Simulation summary

- cubic perovskite PbMoO₃: a Pourbaix diagram (r2SCAN, with tabulated energies of ions and oxides) worst-case fractional loss of atoms other than oxygen and hydrogen by dissolution or gas release in the window pH 5 to 9, 0.6 to 1 V 0.0 %, volume ratio of oxygen-containing solid products to the parent phase at its least stable point within pH 5 to 9 and 0.6 to 1 V 1.4, maximum aqueous decomposition free energy between pH 5 and 9 and between 0.6 and 1 V 0.46 eV/atom